Computed values

GaAl3Sb4 (space group Cm) was studied in PET-OMAD-S (machine-learned potential), where its average volume per atom equals 29.0 Å3/atom.
Cu2NF (space group P-4m2) was studied in PBE+D3(BJ), where its average volume per atom equals 11.8 Å3/atom.
Within PET-OMat-S (machine-learned potential), Co6Pd (space group P-3m1) is found to have an average volume per atom of 11.6 Å3/atom.
Within DFT-r2SCAN, AlBAsSb (space group R3m) ((0001) in-plane biaxial strain of -0.75%) is found to have an average volume per atom of 21.0 Å3/atom.
Within DFT-PBE, B2 RuZr is found to have an average volume per atom of 17.5 Å3/atom. When it is measured, the volume is 17.21 Å³/atom (diffraction).
Within DFT-PBE, HfZrN (space group Cmmm) is found to have an average volume per atom of 15.9 Å3/atom.
Within DFT-PBE, CuGaTi2Se6 (space group P4/mmm) is found to have an average volume per atom of 24.4 Å3/atom.
TlTaS3 (space group Pnma) (under uniaxial strain of +2.25% in the [100] direction) was studied in DFT-PBEsol, where its average volume per atom equals 22.5 Å3/atom. When unstrained TlTaS3 (Pnma) is measured, the volume is 22.97 Å³/atom (diffraction).
Within DFT-PBE, Ba2LaTaO6 (space group Amm2) is found to have an average volume per atom of 18.4 Å3/atom.
Within PET-OMat-S (machine-learned potential), CrMnO4 (space group Cmmm) (under uniaxial strain of -2.25% in the [100] direction) is found to have an average volume per atom of 9.6 Å3/atom. Measurements on unstrained CrMnO4 (Cmcm) find a volume of 12.84 Å³/atom (298 K, diffraction).
rutile-type CaBr2 (space group P42/mnm) (+2% uniaxial strain along [110]) was studied in DFT-PBEsol, where its average volume per atom equals 33.2 Å3/atom. Measurements on unstrained CaBr2 (Pnnm) find a volume of 32.74 Å³/atom (diffraction).
Within PET-OMat-S (machine-learned potential), GeGa2Te4 (space group I-4m2) is found to have an average volume per atom of 28.5 Å3/atom.
W2MoO9 (space group Cmmm) (-0.75% uniaxial strain along [001]) was studied in DFT-PBEsol, where its average volume per atom equals 14.9 Å3/atom.
ScPb2TaS6 (space group Fm-3m) was studied in DFT-PBE, where its average volume per atom equals 23.6 Å3/atom.
Within rev-vdW-DF2, rock-salt ZrC (space group Fm-3m) is found to have an average volume per atom of 13.1 Å3/atom. Experiment gives ZrC (Fm-3m) a volume of 12.98 Å³/atom (298 K, diffraction).
Within DFT (LDA), Fe4Co3Pd (space group Im-3m) is found to have an average volume per atom of 11.3 Å3/atom.
K2ReI6 (space group Fm-3m) was studied in DFT-PBE, where its average volume per atom equals 42.3 Å3/atom. Measurements on K2ReI6 (Pc) find a volume of 38.75 Å³/atom (295 K, diffraction).
Li2Zn2AlSb (space group R3m) (under uniaxial strain of +2% in the [0001] direction) was studied in PET-OMAD-S (machine-learned potential), where its average volume per atom equals 18.4 Å3/atom.
Within MACE-MPA-0 (machine-learned potential), CsRbGeI6 (space group F-43m) is found to have an average volume per atom of 44.1 Å3/atom.
ZrOs2 (space group P63/mmc) (P = 3 GPa) was studied in SevenNet-0 (machine-learned potential), where its average volume per atom equals 16.9 Å3/atom. In the lab, ZrOs2 (P63/mmc) at ambient pressure shows a volume of 16.57 Å³/atom (diffraction).
InGa4As2Sb3 (space group I-4m2) (+0.8% biaxial strain in the (001) plane) was studied in PET-OMAD-S+D3(BJ) (machine-learned potential), where its average volume per atom equals 26.5 Å3/atom.
yttrium orthochromite (space group R-3c) was studied in MACE-MPA-0 (machine-learned potential), where its average volume per atom equals 11.5 Å3/atom.
Within DFT-PBEsol, Mg3Se2Te (space group P3m1) ((0001) in-plane biaxial strain of +0.75%) is found to have an average volume per atom of 28.6 Å3/atom.
Within DFT-PBE, Ba4PbSn5O15 (space group P4/mmm) ((001) in-plane biaxial strain of +1%) is found to have an average volume per atom of 14.8 Å3/atom.
carborundum (space group Cm) was studied in Tersoff (force field) (remark: doubtful: it relaxed to a cell whose proportions differ from the given one's by over 8%), where its average volume per atom equals 10.5 Å3/atom. When SiC (R3m) is measured, the volume is 10.34 Å³/atom (diffraction).
aluminium nitride was studied in MS2, where its average volume per atom equals 10.5 Å3/atom. As measured, it has a volume of 10.43 Å³/atom (diffraction).
Within SevenNet-0 (machine-learned potential), HgGaSn2O6 (space group R3) is found to have an average volume per atom of 12.7 Å3/atom.
B2 ScCd (space group Pm-3m) was studied in DFT-r2SCAN, where its average volume per atom equals 21.8 Å3/atom.
Within DFT-PBE, Na3As-type trirubidium arsenide ((0001) in-plane biaxial strain of +1%) is found to have an average volume per atom of 45.7 Å3/atom.
Zr2AgCuSi4 (space group P-4m2) (under uniaxial strain of -0.5% in the [110] direction) was studied in DFT-PBEsol, where its average volume per atom equals 15.8 Å3/atom.
Rh2Cu (space group I4/mcm) was studied in PET-OMat-S (machine-learned potential), where its average volume per atom equals 13.8 Å3/atom.
InGaTe2 (space group P-6m2) (+1.6% biaxial strain in the (0001) plane) was studied in PET-OMAD-S+D3(BJ) (machine-learned potential), where its average volume per atom equals 31.0 Å3/atom.